Compound	Space group	System	Method	Remark	Result	experiment
monoclinic Ca2ScIn3O8	Cm, no. 8	-	r2SCAN	-	V/N 12.4 Å³/atom	-
orthorhombic Nb2WMo4	Fmm2, no. 42	ε_[010] = +1.2%, uniaxial	r2SCAN	-	V/N 16.3 Å³/atom	-
trigonal NiSn4	P3_121, no. 152	-	r2SCAN	-	electronic density of states near the Fermi level (within about 0.4 eV) 0.423 states/eV per atom	-
CoN	Fm-3m	-	HSE12s	doubtful	theoretical Eg 0.47 eV	-
monoclinic NaZrPO5	C2/c, no. 15	-	r2SCAN	-	average electron effective mass 1.44 m_0	-
rhombohedral Zr2AuGa3	R-3m, no. 166	+2.4% (11-20) biaxial strain, out-of-plane dimension fixed	HSE06	-	electronic density of states near the Fermi level (within about 0.2 eV) 0.343 states/eV per atom	-
cubic TiMnRhGe	F-43m, no. 216	-	BEEF-vdW	doubtful: the gap is so narrow that the bands may be inverted	hole eff. mass (directional harmonic avg.) 0.241 m_0	-
monoclinic AgCu4NiAl2	Pm, no. 6	-	PBEsol	-	electronic density of states near the Fermi level (within about 0.2 eV) 0.351 states/eV per atom	-
rhombohedral AuIF6	R-3, no. 148	-	PBEsol	-	lowest optical-branch frequency at the BZ center (negative for an imaginary mode) 17.43 cm-1	-
orthorhombic BeMg2SeTe2	Imm2, no. 44	-	HSE06	-	average electron effective mass 0.40 m_0	-
trigonal RbLiIrCl6	P312, no. 149	-	r2SCAN	-	V/N 28.3 Å³/atom	-
cubic W6NiGa	Pm-3, no. 200	-	LDA	-	formation enthalpy 0.06 eV atom⁻¹	-
orthorhombic Mo2VReS8	Imm2, no. 44	under biaxial strain of -1.2% in the (010) plane	r²SCAN+rVV10	-	hole eff. mass (directional harmonic avg.) 0.908 m_0	-
trigonal WV2S2Se4	P3m1, no. 156	+3% shear, axes [11-20] and [1-100]	N12	-	electronic density of states near the Fermi level (within about 0.2 eV) 0.514 states/eV per atom; spin polarization near the Fermi level -3.67 %; maximum local spin moment 0.576 μB	-
tetragonal VCuCd2	P4/mmm, no. 123	-	TM	-	formation enthalpy 0.26 eV atom⁻¹	-
In2AlN2Sb	P-3m1	-	PBEsol	-	formation enthalpy -0.17 eV atom⁻¹	-
NaNbS2	P-6m2	-	PET-OMat-S (machine-learned potential)	-	formation enthalpy -1.22 eV atom⁻¹	-
NiPd4In	Cmmm	-	r2SCAN	-	V/N 15.0 Å³/atom	-
monoclinic germanium tetrabromide	C2/c, no. 15	under 8 GPa	rVV10	-	V/N 24.8 Å³/atom	GeBr4 (P21/c) at ambient pressure: volume 34.68 Å³/atom (93 K, diffraction)
tetragonal Fe4IrCoGe2	P-4m2, no. 115	-	PBEsol+SOC	-	electronic density of states near the Fermi level (within about 0.2 eV) 0.511 states/eV per atom; maximum local spin moment 2.684 μB; maximum on-site orbital magnetic moment (absolute value) 0.065 μB	-
monoclinic C10H8I2N2Pt	C2/c, no. 15	under 4 GPa	r²SCAN+D3(BJ)	-	theoretical lowest direct bandgap 1.563 eV	-
orthorhombic Ag2CuAsS4	Aem2, no. 39	-	HSE06	-	theoretical Eg 0.00 eV	-
orthorhombic SrCaIrPtSn4	Amm2, no. 38	+1% (001) biaxial strain, out-of-plane dimension fixed	BEEF-vdW	-	electronic density of states near the Fermi level (within about 0.2 eV) 0.413 states/eV per atom	-
tetragonal HfFe2In	P4/mmm, no. 123	-	MACE-MPA-0 (machine-learned potential)	-	lowest optical-branch frequency at the BZ center (negative for an imaginary mode) 98.25 cm-1	-
B20 PtAl	-	-	BEEF-vdW	-	V/N 15.0 Å³/atom	-
monoclinic CrMoIr2	P2/m, no. 10	-	PET-OMat-S (machine-learned potential)	without LO-TO splitting	highest phonon wavenumber at q = 0 (without LO–TO splitting) 242 cm-1	-
cubic V3PtN	Pm-3m, no. 221	-	HSE06	-	incompressibility 286 GPa	-
hexagonal Ti6Ge2Pt	P-62m, no. 189	-	AM05	doubtful: it includes the strain energy of another functional's geometry	formation enthalpy -0.64 eV atom⁻¹	-
orthorhombic MgGa2SnN4	Pmm2, no. 25	-	PBEsol	-	strong optical absorption onset E_onset at 10 μm⁻¹ 2.614 eV; R(589 nm) 21.57 %; refractive index at a wavelength of 589 nm 2.687; extinction coefficient k at 589 nm 0.333; refractive index at a wavelength of 193 nm 2.359; extinction coefficient k at 193 nm 1.532	-
B5P2Bi2Sb	R3m	-1.2% biaxial strain in the (11-20) plane	r2SCAN	-	V/N 16.1 Å³/atom	-
monoclinic LuAg5	C2/m, no. 12	-	PBEsol	-	incompressibility 104 GPa	-
orthorhombic GeSi5	C222, no. 21	under biaxial strain of +1.5% in the (001) plane	PBEsol	doubtful: the gap is so narrow that the bands may be inverted	hole eff. mass (directional harmonic avg.) 0.222 m_0	-